formula, space group, system, expt., method, result
hexagonal Mg2Ni, P6222, -, "a = 5.18, c = 13.19 Å (Ca), density 3.46 g/cm³ (Mg2Ni type)", PBE, a-axis length 5.198 Å; unit-cell parameter c 13.20 Å; density 3.462 g/cm3; mean NN distance 2.645 Å; distance from nickel to the closest atom in its first coordination shell 2.599 Å; longest Ni bond length in the first coordination shell 2.684 Å
tetragonal SrTiO3, I4/mcm, -, "a = 5.51, c = 7.798 Å (tetragonal, below 105 K); SrTiO3 (isometric, Pm-3m): density 5.13 g/cm³ (single crystal)", PBEsol, a-axis length 5.496 Å; unit-cell parameter c 7.816 Å; density 5.162 g/cm3; mean NN distance 2.088 Å; distance from strontium to the closest atom in its first coordination shell 2.632 Å; longest Sr bond length in the first coordination shell 2.885 Å
TaMo6, #69, -, -, PBE, a-axis length 3.181 Å; b-axis lattice constant 4.513 Å; unit-cell parameter c 31.43 Å; density 11.14 g/cm3; mean NN distance 2.730 Å; distance from molybdenum to the closest atom in its first coordination shell 2.723 Å
KCrOF3, #55, -, -, PBE+U, a-axis length 8.616 Å; b-axis lattice constant 11.29 Å; unit-cell parameter c 3.917 Å
honeycomb sodium iridate, -, uniaxial strain ε = +1.2% along [010], "Na2IrO3 (monoclinic honeycomb, C2/m): a = 5.427, b = 9.395, c = 5.614 Å (single crystal, x-ray diffraction, on the paper's own axes)", PBEsol, a-axis length 5.441 Å; b-axis lattice constant 9.550 Å; unit-cell parameter c 5.547 Å; density 7.006 g/cm3; mean NN distance 2.115 Å; distance from iridium to the closest atom in its first coordination shell 2.032 Å
MoP2, C2/m, +3% biaxial strain in the (001) plane, "MoP2 (C2/m): c = 7.472 Å (X-ray diffraction, on the paper's own axes)", PBE, a-axis length 8.773 Å; b-axis lattice constant 3.262 Å; unit-cell parameter c 7.436 Å; density 5.694 g/cm3; mean NN distance 2.435 Å; distance from phosphorus to the closest atom in its first coordination shell 2.257 Å
LaIr3Ge2, P6/mmm, -, -, PBEsol, a-axis length 5.632 Å; unit-cell parameter c 3.803 Å; density 13.68 g/cm3; mean NN distance 2.627 Å; distance from iridium to the closest atom in its first coordination shell 2.502 Å; longest Ir bond length in the first coordination shell 2.816 Å
ordered SrHf0.5Zr0.5O3, #225, P = 3 GPa, -, r2SCAN, a-axis length 8.211 Å; density 6.491 g/cm3; mean NN distance 2.216 Å
cubic BTO, #221, -, "a = 4.012 Å (perovskite), density 6.014 g/cm³ (cubic, X-ray density, powder XRD Rietveld)", PBE, a-axis length 4.027 Å; density 5.928 g/cm3; mean NN distance 2.180 Å
IrCo, #166, uniaxial strain ε = -1.2% along [0001], -, PBEsol, a-axis length 2.638 Å; unit-cell parameter c 12.31 Å; density 16.86 g/cm3; mean NN distance 2.555 Å; distance from iridium to the closest atom in its first coordination shell 2.555 Å; longest Ir bond length in the first coordination shell 2.638 Å
Ta3CN2, #38, -, -, PBEsol, a-axis length 2.911 Å; b-axis lattice constant 9.154 Å; unit-cell parameter c 5.171 Å; density 14.05 g/cm3; mean NN distance 2.087 Å; distance from nitrogen to the closest atom in its first coordination shell 2.037 Å
scandium tantalate, #36, P = 15 GPa, -, PBEsol, a-axis length 3.690 Å; b-axis lattice constant 14.62 Å; unit-cell parameter c 4.998 Å; density 7.139 g/cm3; mean NN distance 1.921 Å; distance from oxygen to the closest atom in its first coordination shell 1.846 Å
Pt4Pd3NiSi8, #6, "biaxial ε∥ = +1%, (001) plane", -, r2SCAN, a-axis length 6.055 Å; b-axis lattice constant 3.554 Å; unit-cell parameter c 10.99 Å; density 9.715 g/cm3; mean NN distance 2.407 Å; distance from nickel to the closest atom in its first coordination shell 2.348 Å
hexagonal lithium antimonide, #194, -, "a = 4.71 Å (Na3As type, high-temperature phase), density 2.98 g/cm³ (α, from unit cell)", PBE, a-axis length 4.674 Å; unit-cell parameter c 8.314 Å; density 3.010 g/cm3; mean NN distance 2.699 Å
WPdSi, #62, "biaxial ε∥ = +1%, (001) plane", -, PBE, a-axis length 6.585 Å; b-axis lattice constant 3.675 Å; unit-cell parameter c 7.390 Å; density 11.82 g/cm3; mean NN distance 2.440 Å; distance from tungsten to the closest atom in its first coordination shell 2.615 Å
SrHfNi2Sb2, #160, -, -, PBEsol, a-axis length 4.322 Å; unit-cell parameter c 23.81 Å; density 8.109 g/cm3; mean NN distance 2.592 Å; distance from nickel to the closest atom in its first coordination shell 2.379 Å; longest Ni bond length in the first coordination shell 2.660 Å